DFT results

Q: What does rVV10 give for chalcopyrite CuGaS$_2$ (remark: without LO-TO splitting)?
A: The highest zone-center phonon frequency is 334 cm⁻¹.
Experimentally, it has a highest zone-centre phonon of 372 cm⁻¹ (chalcopyrite, Raman spectroscopy).

Q: What does PET-OMat, harmonic, on a structure that the potential relaxed and DFT didn't give for Li$_2$GeO$_3$ in Cmc2$_1$, orthorhombic (remark: without LO-TO splitting)?
A: The highest zone-center phonon frequency is 760 cm⁻¹.

Task: estimate the rVV10 result for the cesium hafnium fluoride Cs$_2$HfF$_6$ in P$\bar{3}$m1, trigonal (remark: without LO-TO splitting).
Answer: highest zone-center phonon frequency 569 cm⁻¹

Task: estimate the vdW-DF3-opt2 result for pyrochlore La$_2$Hf$_2$O$_7$ in Fd$\bar{3}$m, cubic (remark: without LO-TO splitting).
Answer: highest zone-center phonon frequency 751 cm⁻¹
Experiment gives it a highest zone-centre phonon of 755 cm⁻¹ (pyrochlore, powder, highest Raman-active mode, F2g, Raman spectroscopy).